First-principles data

r2SCAN+SOC gives Ti substituting for Nb (12-fold site) in Nb2B3 (space group C2/c) (1 in 20) an electronic density of states near the Fermi level (within about 0.4 eV) of 0.274 states/eV per atom.

DFT (r2SCAN) gives Cd incorporated on the Sc sublattice in Y₂ScAg (space group P4/mmm) (site fraction 1/8) a lattice constant a of 3.575 Å, a c lattice constant of 8.233 Å, an average distance from the dopant site to its 12 nearest neighbors of 3.450 Å and a ΔV_atom/V_atom of -1.190 %.

DFT (PBEsol) predicts that Pb substituting for Si (site 5 of 8) in Si8Ge3Sn5 (space group P1) (1 in 16) has a substitutional energy of 0.94 eV.

r2SCAN+D3(BJ)-ATM predicts that the (11-20) surface of InGaF6 (space group R-3) (12.9 Å film) has a surface energy per unit area of 0.93 J/m².

hybrid DFT (HSE06) predicts that a (010)-oriented Ca₂Pt₂Cd surface (space group Immm) (11.6 Å thick) has a calculated energy gap of 0.00 eV.

hybrid DFT (HSE06) gives Cl incorporated on the O sublattice in PuOF (space group P4/nmm) (site fraction 1/8) a net magnetic moment of the simulation cell (spin only) of 41 μB and a maximum local spin moment of 5.139 μB.

DFT (r2SCAN) gives Ag7Al (space group Fm-3m) a lattice constant a of 8.163 Å.

DFT (r2SCAN) predicts that the (100) surface of Ag2CuSbTe4 (space group I-42m) (9.3 Å film) has a calculated energy gap of 0.00 eV.

HSE12s predicts that Al incorporated on the Sn sublattice (site 1 of 3) in Ba₂CuZn₃Sn₄ (space group C222) (site fraction 1/12) (remark: doubtful) has an electronic density of states near the Fermi level (within about 0.4 eV) of 0.288 states/eV per atom.

PET-OMAD-S (machine-learned potential) gives Sr4Au6AlGa (space group Fmm2) a ΔHf of -0.66 eV/atom.

hybrid DFT (HSE06) gives a (110)-oriented Sc₂NiIn surface (space group P4/mmm) (4.5 Å thick) an electronic density of states near the Fermi level (within about 0.2 eV) of 0.444 states/eV per atom.

HISS predicts that a (001)-oriented KTaO₃ surface (space group C2/c) (10.5 Å thick) has a calculated Eg^dir of 6.018 eV. In experiments on bulk KTaO3 (Pm-3m), the smallest direct gap is 4.15 eV (295 K, spectroscopic ellipsometry).

hybrid DFT (HSE06) gives Fe₂B₂O₅ (space group P-1) a maximum local spin moment of 3.575 μB.

MACE-MPA-0 (machine-learned potential) gives Pd₄AgO₈ (space group C2/m) a bulk modulus of 63 GPa.

PET-OMAD-S (machine-learned potential) gives Sr₅Ca (space group P-62m) a ΔHf of 0.01 eV/atom.

hybrid DFT (HSE06) gives LaZnSi (space group Cmcm) an electronic density of states near the Fermi level (within about 0.4 eV) of 0.510 states/eV per atom.

HSE12s predicts that a neutral Sr vacancy (site 2 of 3) in Sr3CaFe4O12 (space group P4/mmm) (40-atom cell) (remark: doubtful) has a net magnetic moment of the simulation cell (spin only) of 30 μB.

hybrid DFT (HSE06) predicts that Co incorporated on the Ti sublattice in L12 TiPt₃ (space group Pm-3m) (site fraction 1/8) (remark: doubtful) has an electronic density of states near the Fermi level (within about 0.4 eV) of 0.238 states/eV per atom.

hybrid DFT (HSE06) gives Cd incorporated on the Ca sublattice in CaMgY₂ (space group P4mm) (site fraction 1/8) an electronic density of states near the Fermi level (within about 0.4 eV) of 1.013 states/eV per atom.

PET-OMat-S (machine-learned potential) predicts that Mg₃ZnLa₄Sn₄ (space group C2/m) has an arithmetic mean of the Voigt and Reuss shear moduli of 31.28 GPa, a Hill-averaged Young's modulus of 77.59 GPa, a highest zone-center phonon frequency of the computed cell of 232.0 cm-1, a mixing enthalpy with respect to I4/mmm MgLaSn and I4/mmm ZnLaSn of 4.47 meV atom⁻¹, a Poisson's ratio νH in the Hill approximation of 0.240 and an isotropic aggregate VP of 4.011 km/s.

PET-OMAD-S (machine-learned potential) predicts that a neutral Cu vacancy in K4AuCuAs2 (space group C2/m) (32-atom cell, from the pure elements) has a defect formation enthalpy ΔHf of 0.71 eV.

DFT (PBEsol) predicts that a (110)-oriented FeIrCo₄ surface (space group Pmmm) (8.2 Å thick) (remark: not the ground state) has a surface energy per unit area of 2.46 J/m².

DFT (r2SCAN) gives a neutral B interstitial defect in Nb₇Au (space group P4/mmm) (periodic cell with 32 atoms) an electronic density of states near the Fermi level (within about 0.4 eV) of 0.821 states/eV per atom.

SCAN+rVV10 predicts that ZrPt4S5Se5 (space group Cm) has a calculated energy gap of 0.64 eV.